r²SCAN+D4 run on ordered In0.25Ga0.75As [Pmm2, orthorhombic], (010) plane strained biaxially by -1% finished: mean atomic volume = 23.5 Å3/atom
GGA-PBEsol run on GaPdPtTi [F-43m, cubic] finished: ΔH_f = -0.76 eV atom⁻¹
r²SCAN+rVV10 run on L10 manganese aluminum, under uniaxial strain of -1% in the [100] direction finished: mean atomic volume = 13.3 Å3/atom
r²SCAN run on AuNbTi [P4/nmm, tetragonal], P = 4 GPa finished: lowest optical-branch frequency at the BZ center (negative for an imaginary mode) = 85.50 cm^-1
r²SCAN+D3(BJ)-ATM run on Ga2N4ScY [C2/m, monoclinic] finished: static dielectric constant = 38.3
PBEsol+SOC run on Ca2AsP7 [P1] finished: calculated lowest direct bandgap = 0.723 eV
HISS run on ordered AlP0.5Sb0.5 [R3m, rhombohedral] finished: calculated E_gap = 1.22 eV
GGA-PBEsol run on CMo2N3Nb2 [Pmm2, orthorhombic] (remark: without LO-TO splitting) finished: maximum zone-center phonon frequency (no LO-TO splitting) = 653 cm^-1
SevenNet-0 (machine-learned potential) run on LaAg3Zn2 [P6/mmm] finished: lowest optical-branch frequency at the BZ center (negative for an imaginary mode) = 47.30 cm^-1
GGA-PBEsol run on 2H-copper aluminum dioxide [P63/mmc, hexagonal], (11-20) plane strained biaxially by -2.4% (remark: without LO-TO splitting) finished: maximum zone-center phonon frequency (no LO-TO splitting) = 871 cm^-1; vs experiment: unstrained CuAlO2 (rhombohedral delafossite, R-3m): highest zone-centre phonon = 767.2 cm⁻¹ (Raman spectroscopy)
SOGGA11 run on VN2S6 [R3], +2.25% biaxial strain in the (0001) plane, other dimensions held finished: near-Fermi-level density of states (DOS, window half-width ≈ 0.2 eV) = 0.373 states/eV per atom
r²SCAN run on F6HfZn [R-3, rhombohedral], in the ZnTiF6 lattice finished: mean NN distance = 1.998 Å, average of the 6 shortest interatomic distances from the Hf site = 1.997 Å
vdW-DF-C09 run on Pt2Ta [Cmcm, orthorhombic] (remark: doubtful: it includes the strain energy of another functional's geometry) finished: ΔH_f = -0.76 eV atom⁻¹
r²SCAN run on Pt5Ta [C2/m, monoclinic], (001) plane strained biaxially by -1.5% finished: mean atomic volume = 15.3 Å3/atom
MACE-MPA-0 (machine-learned potential) run on WMoSiGe3 [Cm], +1% uniaxial strain along [100] (remark: without LO-TO splitting) finished: maximum zone-center phonon frequency (no LO-TO splitting) = 308 cm^-1
MACE-MPA-0 (machine-learned potential) run on AsCaCdSbSr [Cmc21, orthorhombic], under uniaxial strain of +1% in the [100] direction finished: lowest optical-branch frequency at the BZ center (negative for an imaginary mode) = 43.70 cm^-1